{"compound": "PrAsTe", "space_group": "No. 62", "measured": "volume = 26.90 Å³/atom (153 K, diffraction)", "method": "r²SCAN+rVV10", "V/N [Å3/atom]": 27.6}
{"compound": "GdAlCl6", "space_group": "No. 5", "method": "r²SCAN+rVV10 shifted to the HSE06 gap", "n(0)": 1.73, "high-frequency dielectric constant": 3.00, "n(589 nm)": 1.75, "Δn(λ → ∞)": 0.044, "optical birefringence at 589 nm": 0.048, "Abbe no.": 48}
{"compound": "FeRhPt14", "space_group": "Amm2", "method": "DFT-r2SCAN", "absolute value of the spin moment μS at the Fe site (SOC included) [μB]": 3.55, "absolute value of the spin moment μS at the Rh site (SOC included) [μB]": 0.89, "spin contribution to the total magnetic moment with SOC [μB per formula unit]": 7.67}
{"compound": "Ca2NiPt3Al4", "space_group": "No. 115", "method": "DFT-r2SCAN", "modulus of rigidity [GPa]": 22.7, "elastic modulus [GPa]": 63.7, "Poisson's ratio": 0.40, "crystal density [g cm⁻³]": 7.59, "bulk modulus B [GPa]": 106, "universal anisotropic index": 1.2}
{"compound": "YNb2Pd9", "space_group": "No. 139", "method": "DFT-r2SCAN", "mean Bader charge on yttrium atoms [e]": 1.72, "mean Bader charge on niobium atoms [e]": 1.51, "mean Bader charge on palladium atoms [e]": -0.53}
{"compound": "Rh2PdInB", "space_group": "No. 123", "method": "DFT-r2SCAN", "R at λ = 450 nm [%]": 58, "R at λ = 550 nm [%]": 53, "R at λ = 633 nm [%]": 56, "R at λ = 650 nm [%]": 57}
{"compound": "LiAg3TiSe4", "space_group": "No. 215", "method": "r²SCAN + spin-orbit coupling", "valence-band split-off energy [eV]": 0.064, "magnitude of the valence-band spin splitting [meV]": 0.00, "spin-orbit-induced spin splitting in the conduction band [meV]": 0.00}
{"compound": "Rh5Zn2SnB2", "space_group": "No. 127", "method": "DFT-r2SCAN", "real part of the dielectric function at 633 nm": 3.1, "imaginary part of the dielectric function at 633 nm": 20}